First-principles data

rMS-RPBEl gives KInW2O8 in P-3m1, no. 164 a volume of 20.1 Å³ per atom. In experiments on KInW2O8 (P-3c1), the volume is 17.56 Å³/atom (diffraction). DFT (LDA) gives Rb2ZnCl2Br2 in I4/mmm, no. 139 a volume of 27.8 Å³ per atom. DFT-PBEsol predicts that TlInBi2S4 in R-3m, no. 166 (2/2 superlattice) has a volume of 25.5 Å³ per atom. HSE03 gives ZrPtNiCu in Pmmm, no. 47 a volume of 14.6 Å³ per atom. DFT-PBEsol gives Ge5SSe3Te in R3m (at 1.5 GPa) a volume of 21.6 Å³ per atom. PET-MAD-S 1.6 (machine-learned potential) predicts that MoTi3C4 in I4/mmm has a volume of 10.2 Å³ per atom. SCAN+rVV10 predicts that PtCu2Al3 in Cmmm, no. 65 has a volume of 13.1 Å³ per atom. DFT-PBEsol predicts that KNa3SiCN4 in Cm, no. 8 has a volume of 15.6 Å³ per atom. PET-OMat-S+D3(BJ) (machine-learned potential) predicts that CsKMg2Sb2 in P4mm, no. 99 has a volume of 33.5 Å³ per atom. MS1 predicts that La2GaAl2Ge in P-6m2, no. 187 has a volume of 23.8 Å³ per atom. hybrid DFT (HSE06) gives KRb2TlCl6 in R-3, no. 148 a volume of 33.6 Å³ per atom. rev-vdW-DF2 gives PtSnTe3S in P3m1, no. 156 (under uniaxial strain of +0.5% in the [11-20] direction) a volume of 26.8 Å³ per atom. DFT (r2SCAN) predicts that Nb2Pd in I4/mcm, no. 140 (biaxial ε∥ = -2.4%, (001) plane) has a volume of 16.9 Å³ per atom. MACE-MPA-0 (machine-learned potential) gives As2O2Se in I4/mmm a volume of 14.8 Å³ per atom. hybrid DFT (HSE06) predicts that HfFeIrIn in F-43m has a volume of 16.0 Å³ per atom. PET-OMAD-S (machine-learned potential) predicts that Li2PdH6 in Fm-3m, no. 225 has a volume of 7.9 Å³ per atom.